We ran DFT (PBEsol) on chalcopyrite SnMgSb2 and found that its volume is 34 Å³ per atom. When Cd3Au4Nb2 (P-3m1, no. 164) is calculated with DFT (PBEsol), the density of states within about 0.2 eV of the Fermi level is 0.600 states/eV per atom, the shear modulus (Hill average) is 33.59 GPa, the Young's modulus (Hill average) is 93.47 GPa, the elastic constant C11 is 233.2 GPa, the elastic constant C12 is 122.3 GPa and the elastic constant C13 is 95.58 GPa. We ran vdW-DF on Ga2AlAgBa (Imm2, no. 44) and found that its calculated band gap is 0.0 eV. When NiPtCo6 (C2/m, no. 12) (+2.4% uniaxial strain parallel to [100]) is calculated with HISS, the density of states within about 0.2 eV of the Fermi level is 0.208 states/eV per atom, the spin polarisation near the Fermi level is -11.05 % and the largest spin moment on one atom is 2.313 μB. When niobium pentoxide (P-1, no. 2) (at 8 GPa) is calculated with rev-vdW-DF2, the volume is 11 Å³ per atom. In the lab, Nb2O5 (C2/c) at ambient pressure shows a volume of 11.91 Å³/atom (diffraction). We ran PET-OMat-S (machine-learned potential) on GaAl2CuMn2 (I4/mmm, no. 139) and found that its volume is 13 Å³ per atom. We ran EV93 on vanadium aluminum carbide MAX phase (P63/mmc, no. 194) and found that its density of states within about 0.2 eV of the Fermi level is 0.559 states/eV per atom. When Ta2Ru4CoNi (P4/mmm) (-3% uniaxial strain along [001]) is calculated with HSEsol, the calculated band gap is 0.0 eV. When LiNbFeSn (F-43m) is calculated with PET-OMat-S (machine-learned potential), the lowest optical phonon at the zone centre (negative if imaginary) is 188.2 cm⁻¹. When WSSe (P-6m2, no. 187) ((0001)-plane biaxial strain: -0.5%) is calculated with r2SCAN+D3(BJ), the volume is 19 Å³ per atom. When L12 FeNi3 ((111) plane strained biaxially by +4.5%, remaining dimensions unchanged) is calculated with r2SCAN meta-GGA, the calculated band gap is 0.0 eV. When AgGaS2 (R3m) (on the lattice of AgAlS2) is calculated with HSE06 hybrid DFT, the onset of strong absorption (10 per μm) is 3.365 eV, the reflectance at 589 nm is 23.66 %, the refractive index at 589 nm is 2.893, the extinction coefficient at 589 nm is 0.030, the refractive index at 193 nm is 2.281 and the extinction coefficient at 193 nm is 1.850. In experiments on unstrained AgGaS2 (chalcopyrite, I-42d), the refractive index is 2.4 (mid-infrared). When Ti3La4O12 (R-3, no. 148) is calculated with r2SCAN meta-GGA, the energy of formation is -3.7 eV per atom. When LiAu4 (Immm) is calculated with DFT (PBEsol), the lowest optical phonon at the zone centre (negative if imaginary) is 34.88 cm⁻¹. When Cr3Hf2Si (P63/mmc, no. 194) is calculated with DFT (PBEsol), the energy of formation is -0.4 eV per atom. We ran DFT (PBEsol) on Pd5Co (R32, no. 155) ((0001)-plane biaxial strain: -2%) and found that its net moment is 0.6 μB per atom. When Ni7GeAs2 (I4/mmm, no. 139) is calculated with MACE-MPA-0 (machine-learned potential), the lowest optical phonon at the zone centre (negative if imaginary) is 98.63 cm⁻¹. When Co2PtTi (P21/m, no. 11) is calculated with r2SCAN+rVV10, the net moment is 0.7 μB per atom. We ran r2SCAN meta-GGA on HfAgScSe4 (Imma, no. 74) and found that its hole mass (harmonic mean over directions) is 0.313 m_e. When O (P42/mnm) is calculated with rVV10, the net moment is 1.0 μB per atom. We ran MACE-MPA-0 (machine-learned potential) on NbTaLa2O8 (P-1, no. 2) and found that its energy of formation is -3.4 eV per atom. We ran PET-OMat-S (machine-learned potential) on Al3Cu2Lu (P6/mmm, no. 191) and found that its lowest optical phonon at the zone centre (negative if imaginary) is 105.3 cm⁻¹. When Hf2Ti2In (Pmmm) (+2% biaxial strain in the (001) plane, other dimensions held) is calculated with PET-OMAD-S (machine-learned potential), the energy relative to the unstrained cell is 10.24 meV/atom and the mean in-plane stress, positive in tension is 4.047 GPa. We ran PET-MAD-S 1.6 (machine-learned potential) on BaTeH6 (C2, no. 5) and found that its lowest optical phonon at the zone centre (negative if imaginary) is 65.99 cm⁻¹. We ran MACE-MPA-0+D3(BJ) (machine-learned potential) on Ga2TeSe (P-3m1, no. 164) (P-3m1 configuration, 0% heteroatomic pairs) and found that its energy relative to the P63mc order is 6.095 meV/atom. When Pt3SSe3Te2 (Cm, no. 8) ((001)-plane biaxial strain: +2%) is calculated with PET-OMat-S (machine-learned potential), the volume is 23 Å³ per atom. We ran HSE06 hybrid DFT on PtPdZr10 (C2/m, no. 12) and found that its volume is 21 Å³ per atom. We ran r2SCAN+rVV10 on HfCuGa2 (Cmcm) and found that its density of states within about 0.2 eV of the Fermi level is 0.430 states/eV per atom. We ran r2SCAN+rVV10 on Ba2NiZn3Si2 (P3m1) and found that its energy of formation is -0.3 eV per atom. We ran DFT-LDA on Sb2Se2S (R3m, no. 160) and found that its energy of formation is -0.3 eV per atom. When SnSi4C (Imm2, no. 44) ((001)-plane biaxial strain: -2.4%) is calculated with DFT-LDA, the calculated band gap is 0.0 eV. We ran PET-MAD-S 1.6 (machine-learned potential) on Sn2Rh (Cmce, no. 64) (-1% uniaxial strain parallel to [100]) and found that its volume is 20 Å³ per atom. Experiment gives unstrained Sn2Rh (I4/mcm) a volume of 19.37 Å³/atom (diffraction).